Simulation summary

compound	symmetry	system	method	result	observed
Sn4S5Se3	P3m1	-	PBE+D3(BJ)	unit-cell parameter a 3.729 Å; unit cell dimension c 23.64 Å	-
PdAg₂	C2/m, No. 12	-	GGA-PBEsol	unit-cell parameter a 4.881 Å; b 8.465 Å; unit cell dimension c 4.874 Å; mass density 11.27 g/cm3; mean distance to the closest neighbouring atom 2.809 Å; conventional unit-cell parameter β 109.5 deg	-
Ba₂CaF₆	P3̄m1, No. 164	-	GGA-PBEsol	unit-cell parameter a 4.208 Å; unit cell dimension c 10.18 Å; mass density 4.559 g/cm3; mean distance to the closest neighbouring atom 2.477 Å; smallest interatomic separation 2.274 Å	-
Ta₂NbSi₆	C222, No. 21	-	GGA-PBEsol	unit-cell parameter a 4.765 Å; b 8.256 Å; unit cell dimension c 6.560 Å; mass density 8.021 g/cm3; mean distance to the closest neighbouring atom 2.566 Å; smallest interatomic separation 2.550 Å	-
In₄Ga₁₂Te₄SbSe₁₁	P3m1, No. 156	-	PBE+D3(BJ)	unit-cell parameter a 7.912 Å; unit cell dimension c 15.91 Å	-
K₃Ta₂NbO₉	P4/mmm, No. 123	fluorine at the oxygen position (F_{O}) (site 2 of 4), 1 in 36	GGA-PBEsol	unit-cell parameter a 3.980 Å; unit cell dimension c 12.05 Å; doped-site bond distance d_avg, averaged over the 2 nearest neighbours 2.175 Å; change in average atomic volume 0.444 %	-
hexagonal CaLi₂	-	-	GGA-PBEsol	unit-cell parameter a 6.129 Å; unit cell dimension c 10.01 Å; mass density 1.100 g/cm3; mean distance to the closest neighbouring atom 3.229 Å; smallest interatomic separation 3.041 Å	a = 6.313, c = 10.28 Å (hexagonal, X-ray powder diffraction)
Sn₂BiSb₃Te₈	Cm, No. 8	-	rev-vdW-DF2	unit-cell parameter a 27.80 Å; b 4.387 Å; unit cell dimension c 7.607 Å; mass density 6.588 g/cm3; mean distance to the closest neighbouring atom 3.082 Å; conventional unit-cell parameter β 95.32 deg	-
CaZn₂P₂	P3̄m1, No. 164	-	r²SCAN	unit-cell parameter a 4.012 Å; unit cell dimension c 6.819 Å; mass density 4.066 g/cm3; mean distance to the closest neighbouring atom 2.524 Å; smallest interatomic separation 2.421 Å	a = 4.038, c = 6.836 Å (trigonal P-3m1 Zintl phase, powder X-ray diffraction refinement)
ordered Sn₀.₅Si₀.₅O₂	C222₁, No. 20	bismuth at the tin position (Bi_{Sn}), 1 in 4	GGA-PBEsol	unit-cell parameter a 7.295 Å; b 7.131 Å; unit cell dimension c 7.688 Å; doped-site bond distance d_avg, averaged over the 4 nearest neighbours 2.117 Å; change in average atomic volume 2.508 %	-
stannite Cu2HgSiTe4	I-42m	B substituting for Si, 1 in 4	r²SCAN	unit-cell parameter a 6.095 Å; unit cell dimension c 11.77 Å; doped-site bond distance d_avg, averaged over the 4 nearest neighbours 2.318 Å; change in average atomic volume -2.522 %	-
HfWO₅	Pm, No. 6	-	GGA-PBEsol	unit-cell parameter a 3.875 Å; b 3.795 Å; unit cell dimension c 6.558 Å; mass density 7.710 g/cm3; mean distance to the closest neighbouring atom 1.895 Å; mean separation ⟨d⟩ between tungsten and its 6 closest neighbors 1.920 Å	-